Computed values

With r2SCAN+U, we obtain for monoclinic Ag3Cu5O4 (space group C2/m, No. 12) a ΔEf of -0.45 eV atom⁻¹. Calculations on monoclinic Hg2NbSbO6 (space group C2, No. 5) with r2SCAN with independent particles and HSE06's gap, at long wavelengths yield a Δn(ω→0) in the IPA of 0.309 and a n(0) (IPA) of 2.06. Calculations on K3Na3Sc2In4O12 (space group C2/m) with r²SCAN yield a ΔEf of -2.24 eV atom⁻¹. Calculations on the monoclinic Nb5TcNi2B6 (100) surface (space group Cm, No. 8) (no spin) with r²SCAN yield an E_surf of 3.19 J/m2. With HSE, we obtain for monoclinic thallium hexafluorophosphate (space group C2/c, No. 15) a calculated electronic band gap of 7.08 eV. With r²SCAN, we obtain for rhombohedral Li6TaSe4Br3 (space group R3, No. 146) a magnetic moment per atom of 0.00 Bohr magnetons per atom. Calculations on tetragonal Ta2N3 (space group P-4m2, No. 115) with r2SCAN+rVV10 yield a bulk modulus K of 362 GPa. Experimentally, Ta2N3 (Pnma) has a bulk modulus of 319 GPa (powder, experimental bulk modulus from cited work). With r²SCAN, we obtain for tetragonal Zr4Ni4GaGe2P (space group I-42m, No. 121) a density of 7.10 g/cm3 and a cohesive energy (E_coh) of 5.48 eV atom⁻¹. Calculations on Pb4La4Ti7O24 (space group R3) with r2SCANh yield a ΔEf of -3.04 eV atom⁻¹. With r2SCAN+rVV10, we obtain for MgCd3Sb8 (space group C222) a mean atomic volume of 31.2 A^3/atom. With HSE, we obtain for tetragonal Mg2SeS (space group P-4m2, No. 115) a calculated electronic band gap of 3.83 eV. Calculations on the zinc-blende gallium antimonide (110) surface with r2SCAN+rVV10 yield a VBM depth below vacuum of 4.68 eV. As measured, it has an ionisation energy of 4.79 eV (single crystal, (110) face, 1x1 surface). With r²SCAN, we obtain for orthorhombic MgSb2O (space group Pmna, No. 53) a calculated electronic band gap of 0.00 eV. Calculations on cubic Ta2ReIr3Zn2 (space group Pn-3m, No. 224) (no spin) with r²SCAN yield a ΔEf of -0.46 eV atom⁻¹. Calculations on trigonal Mg5Ni5Sb (space group P3m1, No. 156) with r²SCAN yield a magnetic moment per atom of 0.00 Bohr magnetons per atom. With r²SCAN, we obtain for the orthorhombic Co2Fe4TeSe5 (011) surface (space group Pmm2, No. 25) (remark: may be polar) an E_surf of 0.33 J/m2.